- Co9B2Ge4 [I-42m]: PBEsol+DMFT largest local d moment surviving at long times in the paramagnet 0.288 μ_B, highest instantaneous on-site magnetic moment of the d electrons 1.423 μ_B, mass enhancement factor 1.546
- Mg₄Zn₃O₇ [R-3m], pressurized to 4 GPa: PBEsol directionally averaged hole effective mass (harmonic mean) 1.185 m_0
- LiAg₃Cd₂Ge₂S₄Se₄ [C2]: HSE06 ⟨d⟩ from the Li site to its 4 NNs 2.505 Å
- Lu₃ZrAs₄ [Cmmm]: PBEsol volume per atom 21.3 Å³ per atom
- TiGa₃ [Pm-3m]: PBEsol+DMFT calculated electronic band gap 0.00 eV [experimental value: TiGa3 (tetragonal, I4/mmm): band gap 0 eV (a metal, no gap)]
- BaCa₂Ag₂Ga₂ [R-3m], same cell size and shape as BaCa₂Zn₂Ga₂: PBEsol density of states within about 0.2 eV of the Fermi energy 0.847 states/eV per atom
- CdIn₂SiO₆ [R3], ordered R3 structure with 38% unlike-atom pairs: HSE06 ΔEf -1.77 eV/atom
- UCu₂P₂O₁₀ [C2/m]: BEEF-vdW max. atomic spin moment ms 0.617 μ_B
- FePt₄Zn [P4/mmm]: PET-OMat-S (machine-learned potential) bulk modulus B0 189 GPa
- C₂₀H₁₉NO₄ [P-1], -1.2% equibiaxial strain in (010): RS-DDH calculated electronic band gap 3.85 eV
- KAcFeH₆ [P3m1]: HSE06 conduction-band effective mass 1.17 m_0
- Pd2AgCu2In [P-6m2], at 12 GPa: PBEsol volume per atom 13.8 Å³ per atom
- Fe₃Si [Fm-3m], -3% [111] uniaxial strain: r²SCAN (remark: doubtful) volume per atom 10.9 Å³ per atom [experimental value: unstrained Fe3Si (Fm-3m): volume 11.24 Å³/atom (diffraction)]
- AlB₂ [P6/mmm]: PBEsol density of states within about 0.2 eV of the Fermi energy 0.124 states/eV per atom
- TaNb₃Mo₃Al [R3]: OFR2 density of states within about 0.2 eV of the Fermi energy 0.614 states/eV per atom
- CaPtAl₂ [Cmcm]: HSE06 calculated electronic band gap 0.00 eV